| Formula | Symmetry | System | Functional | Remark | Maximum zone-center phonon frequency (no LO-TO splitting) [1/cm] | expt. |
|---|---|---|---|---|---|---|
| W₄Se₇Te | Cm, No. 8 | - | GFN1-xTB (tight binding) | without LO-TO splitting | 308 | - |
| Cu2CdTiS4 | I-42m | - | DFT (PBEsol) | without LO-TO splitting | 413 | - |
| Zn₂SSe | P3m1, No. 156 | +1.5% [112̄0] uniaxial strain | Stillinger-Weber (force field) | without LO-TO splitting | 444 | - |
| NaAgSe | P4/nmm, No. 129 | (001) biaxial strain, ε = -1.5% | MACE-MPA-0 (machine-learned potential) | without LO-TO splitting | 160 | - |
| SnSi₃ | P4̄m2, No. 115 | - | DFT (PBEsol) | without LO-TO splitting | 453 | - |
| Zr2VCo3Si3 | Amm2 | - | PET-OMat-S (machine-learned potential) | without LO-TO splitting | 411 | - |
| In₄PAs₃ | Pmm2, No. 25 | - | GFN1-xTB (tight binding) | without LO-TO splitting | 327 | - |
| NaMgSb | P4/nmm, No. 129 | - | SevenNet-l3i5 (machine-learned potential) | without LO-TO splitting | 221 | - |
| SiGe | Pmna | -2% biaxial strain in the (001) plane | r2SCAN meta-GGA | without LO-TO splitting | 513 | Si0.5Ge0.5 (diamond-type random alloy, Fd-3m): highest zone-centre phonon = 490 cm⁻¹ (film, 300 K, Raman scattering) |
| NaCl-type CsBr | - | - | DFT-LDA | without LO-TO splitting | 87 | CsBr (Pm-3m): highest zone-centre phonon = 76.39 cm⁻¹ (measured phonon dispersion) |
| Mg₂SSe | R3̄m, No. 166 | (112̄0) biaxial strain, ε = -1.2% | DFT (PBEsol) | without LO-TO splitting | 349 | - |
| HfSnS₂Se₂ | P2/m, No. 10 | (100) biaxial strain, ε = +3% | PBE+D3(BJ) | without LO-TO splitting | 282 | - |
| Ga₃PAsSb | Imm2, No. 44 | - | DFT (PBEsol) | without LO-TO splitting | 331 | - |
| HfSn₃Se₈ | I4̄2m, No. 121 | - | MACE-MPA-0 (machine-learned potential) | without LO-TO splitting | 185 | - |
| Cd₄Se₃Te | P3m1, No. 156 | - | PET-OMat-S+D3(BJ) (machine-learned potential) | without LO-TO splitting | 193 | - |
| RbK₂Mn₂F₇ | I4/mmm, No. 139 | (001) biaxial strain, ε = +1.5% | r2SCAN meta-GGA | not the ground state; without LO-TO splitting | 421 | - |